DFT results

According to DFT (PBEsol), HfWCN [R3m] has a volume of 10.9 Å³/atom.
At the DFT (PBE) level, PbCaW2S6 [P4/mmm] shows a volume of 21.5 Å³/atom.
At the PBE+D3(BJ) level, In2Ga6Te3Se5 [P3m1] shows a volume of 27.7 Å³/atom.
At the DFT (PBEsol) level, ordered Hg0.5Zn0.5S [Cm] (biaxially strained by +1.5% in the (010) plane) shows a volume of 22.5 Å³/atom.
According to DFT (PBE), ordered InP0.5Sb0.5 [R3m] (at p = 2 GPa) has a volume of 30.3 Å³/atom.
At the DFT (PBEsol) level, ordered Si0.25Ge0.75C [P-43m] (biaxially strained by -1.5% in the (111) plane) shows a volume of 11.2 Å³/atom.
According to DFT (PBEsol), BaTiO3 [Amm2] has a volume of 12.8 Å³/atom. Experimentally, it has a volume of 12.85 Å³/atom (diffraction).
At the DFT (LDA) level, MgCdPI [P3m1] (biaxially strained by -0.5% in the (0001) plane) shows a volume of 29.1 Å³/atom.
According to DFT (PBEsol), ordered Si0.5Ge0.5O2 [Cmmm] has a volume of 8.8 Å³/atom.
At the PBE+D3(BJ) level, K2Be2AsSb [P-6m2] shows a volume of 24.4 Å³/atom.
At the DFT (r2SCAN) level, ordered NbAs0.75P0.25 [P1] (P1 ordering, 44% unlike pairs) shows a volume of 17.2 Å³/atom.
According to DFT (LDA), BP [P63/mmc] has a volume of 15.3 Å³/atom. Experimentally, BP (F-43m) has a volume of 11.68 Å³/atom (diffraction).
According to r²SCAN+D3(BJ), AlB2N3 [P-3m1] has a volume of 11.0 Å³/atom.
According to PET-MAD-S 1.6 (machine-learned potential), CsTe2O6 [R-3m] (biaxially strained by -1% in the (11-20) plane) has a volume of 15.6 Å³/atom. Measurements on unstrained CsTe2O6 (R-3m) find a volume of 15.51 Å³/atom (110 K, diffraction).
According to DFT (r2SCAN), ordered In0.75Ga0.25S [I-42m] has a volume of 24.5 Å³/atom.
According to MACE-MPA-0 (machine-learned potential), ZnAuInO4 [R3m] has a volume of 13.6 Å³/atom.
At the PW91 level, orthorhombic NiGe [Pnma] shows a volume of 13.8 Å³/atom. In experiments on it, the volume is 13.40 Å³/atom (diffraction).
At the CHGNet 0.3.0 (machine-learned potential) level, vacancy-ordered double perovskite Cs2TeCl6 (biaxially strained by +2% in the (001) plane) shows a volume of 36.2 Å³/atom. Experiment gives unstrained Cs2TeCl6 (Fm-3m) a volume of 31.69 Å³/atom (diffraction).
At the PET-OMAD-S (machine-learned potential) level, InCl [Cmcm] (+1.2% uniaxial strain along [010]) shows a volume of 27.9 Å³/atom. In experiments on unstrained InCl (P213), the volume is 29.56 Å³/atom (diffraction).
At the DFT (PBE) level, Pb2ZrTiO6 [Pmm2] (biaxially strained by +0.5% in the (010) plane) shows a volume of 14.4 Å³/atom.
According to Buckingham (force field), TiO2 [Fd-3m] (biaxially strained by -0.75% in the (110) plane) has a volume of 25.4 Å³/atom. In the lab, unstrained TiO2 (P42/mnm) shows a volume of 10.41 Å³/atom (diffraction).
At the optB88-vdW level, PbZnSTe [P4/mmm] (at 0.5 GPa) shows a volume of 26.8 Å³/atom.
According to DFT (PBE), Fe3Ag3Ga2 [Pmmm] has a volume of 14.9 Å³/atom.
According to PET-MAD-S 1.6 (machine-learned potential), PbBr2 [P4_2/mnm] has a volume of 38.6 Å³/atom. When PbBr2 (Pnma) is measured, the volume is 30.34 Å³/atom (diffraction).
According to DFT (PBEsol), ordered Sn0.5Si0.5O2 [P2_1] has a volume of 17.9 Å³/atom.
According to DFT (PBEsol), Pb3Hg2Te5 [C2/m] (-2.4% biaxial strain in the (100) plane) has a volume of 30.1 Å³/atom.
According to DFT (PBEsol), VTiTaC3 [I4mm] (biaxially strained by +0.8% in the (001) plane) has a volume of 10.1 Å³/atom.
According to DFT (PBEsol), Co2Ru3Al5 [Cmmm] has a volume of 12.5 Å³/atom.
According to MACE-MPA-0+D3(BJ) (machine-learned potential), Mg7SiN6 [Ibam] (biaxially strained by -0.8% in the (001) plane) has a volume of 11.0 Å³/atom.
At the DFT (PBEsol) level, fcc Cu shows a volume of 11.3 Å³/atom. Measurements on Cu (Fm-3m) find a volume of 11.81 Å³/atom (diffraction).
According to DFT (PBE), Na2KScF6 [Fm-3m] has a volume of 18.2 Å³/atom.
At the DFT (PBEsol) level, HfVSe4 [Pc] (biaxially strained by +1.5% in the (001) plane) shows a volume of 21.8 Å³/atom.